1. ordered Ga2S2Te0.5Se0.5 [No. 44]: mTASK electron effective mass 0.57 m₀
2. La3LuO6 [No. 156]: DFT-LDA calculated VBM–CBM gap 3.74 eV
3. SZn [No. 160]: MACE-MPA-0 (machine-learned potential) cell volume per atom 20.2 A^3/atom [experiment: SZn (P63mc): volume 19.81 Å³/atom (diffraction)]
4. ordered PtSe0.5S0.5 [No. 69], uniaxially strained by -2.25% along [100]: r2SCAN meta-GGA minimum optical phonon frequency ω_min at the Γ point (imaginary modes negative) 74.98 cm-1
5. AsCa4OSb [No. 107], +0.8% isotropic strain within the (100) plane: v2-sregTM calculated VBM–CBM gap 1.28 eV
6. BaCa2S6Sr3 [No. 8]: HSE06 hybrid DFT formation energy -2.30 eV atom⁻¹
7. MgHg2ZnTe4 [P3m1]: r2SCAN meta-GGA cell volume per atom 33.3 A^3/atom
8. LiNaO4Te [No. 82], uniaxially strained by +2.4% along [110]: DFT (PBEsol) (remark: without LO-TO splitting) highest-frequency Γ mode without LO–TO splitting 768 cm-1